Computed values

PBE+D3 predicts that chalcopyrite copper indium ditelluride has an average volume per atom of 30.5 Å3/atom. In the lab, it shows a volume of 29.33 Å³/atom (diffraction).
CHGNet 0.3.0 (machine-learned potential) gives cubic BaZrO3 (Pm-3m) an average volume per atom of 15.4 Å3/atom. When BaZrO3 (Pm-3m) is measured, the volume is 14.73 Å³/atom (diffraction).
r²SCAN gives 10H-carborundum (No. 156) an average volume per atom of 10.3 Å3/atom. Measurements on SiC (P3m1) find a volume of 10.34 Å³/atom (diffraction).
PET-OMat-S (machine-learned potential) predicts that Cr3Fe3GaBi (No. 6) has an average volume per atom of 14.1 Å3/atom.
r²SCAN gives Hg4SSeTe2 (No. 156) (under uniaxial strain of +1.6% in the [0001] direction) an average volume per atom of 31.9 Å3/atom.
r²SCAN predicts that Ca3Cu2O4Cl2 (No. 139) (under uniaxial strain of -1.2% in the [001] direction) has an average volume per atom of 14.3 Å3/atom.
rigid-ion Morse (force field) gives ordered Ge0.75Si0.25O2 (No. 3) ((001) biaxial strain, ε = -0.5%) an average volume per atom of 9.1 Å3/atom.
DFT-LDA gives GeC (germanium carbide) (No. 194) (under 0.5 GPa) an average volume per atom of 15.3 Å3/atom.
PET-OMAD-S (machine-learned potential) gives AlB2-type NbB2 (P6/mmm) (+1.2% biaxial strain in the (0001) plane) an average volume per atom of 9.3 Å3/atom.
PBE+U gives K2Ni4Zn2O7 (No. 136) an average volume per atom of 12.5 Å3/atom.
SCAN gives Ge5Si (No. 164) ((0001) biaxial strain, ε = -3%) an average volume per atom of 21.1 Å3/atom.
MACE-MPA-0 (machine-learned potential) gives ordered PtGe0.25Si0.75 (No. 6) (under uniaxial strain of -0.5% in the [010] direction) an average volume per atom of 15.5 Å3/atom.
rev-vdW-DF2 predicts that Sn3GeS4Se4 (P-3m1) has an average volume per atom of 23.7 Å3/atom.
GGA-PBEsol gives ordered Hf0.5Ti0.5O2 (No. 166) an average volume per atom of 9.9 Å3/atom.
GGA-PBE gives LaGa2 (No. 191) an average volume per atom of 24.3 Å3/atom. In experiments on LaGa2 (P6/mmm), the volume is 23.71 Å³/atom (diffraction).
GGA-PBEsol gives CdCoO2 (P-4m2) (remark: not the ground state) an average volume per atom of 13.4 Å3/atom.